Computed values

* Sr2MgSbAs (Cmc21): PBEsol volume 30.6 Å³/atom
* TiNbGaAl (Pmmm), +2% biaxial strain in the (100) plane: r2SCAN+SOC volume 16.2 Å³/atom
* tetragonal Zn₃TiRh₄ (P4/mmm, #123): BEEF-vdW volume 14.2 Å³/atom
* monoclinic ordered Cs₁.₅Rb₀.₅AuP (Pm, #6): PBEsol volume 32.6 Å³/atom
* trigonal ordered W₀.₅Mo₀.₅S₁.₇₅Se₀.₂₅ (P3m1, #156), +1.5% biaxial strain parallel to (0001): PET-OMAD-S+D3(BJ) (machine-learned potential) volume 17.1 Å³/atom
* Rh2O3(II)-type In₂O₃: MACE-MPA-0 (machine-learned potential) volume 12.8 Å³/atom [lab value: In2O3 (R-3c): volume 12.61 Å³/atom (diffraction)]
* LiGaSe2 (I-42d): PBEsol volume 23.0 Å³/atom [lab value: LiGaSe2 (Pna21): volume 22.98 Å³/atom (diffraction)]
* rhombohedral ordered GaP₀.₅Sb₀.₅ (R3m, #160), -1.2% biaxial strain parallel to (0001): r2SCAN+rVV10 volume 23.7 Å³/atom
* orthorhombic CaSn₃Se₄ (Cmmm, #65): HSE06 volume 27.3 Å³/atom
* tetragonal Cs₂HgSiSe₄ (I-4, #82): HSE06 volume 34.3 Å³/atom
* tetragonal LiCuInAlSe₄ (I-4, #82): PBEsol+D3 volume 22.6 Å³/atom
* tetragonal ordered AuGa₀.₅Al₀.₅Se₂ (I-42m, #121): PBEsol+D3(BJ) volume 24.0 Å³/atom
* rhombohedral Nb₂Ni₃Co (R-3m, #166), at 7.5 GPa: HSE06 volume 12.2 Å³/atom
* rhombohedral KNbCl₆ (R-3, #148), at 8 GPa: r2SCAN volume 21.3 Å³/atom
* triclinic ordered BeZn₁.₅Cd₀.₅Se₂Te (P1, #1): PET-MAD-S 1.6+D3(BJ) (machine-learned potential) volume 23.0 Å³/atom
* monoclinic CuAg₂C₃N₃S₃ (Cm, #8), +2.4% biaxial strain parallel to (001): HSE12s volume 22.5 Å³/atom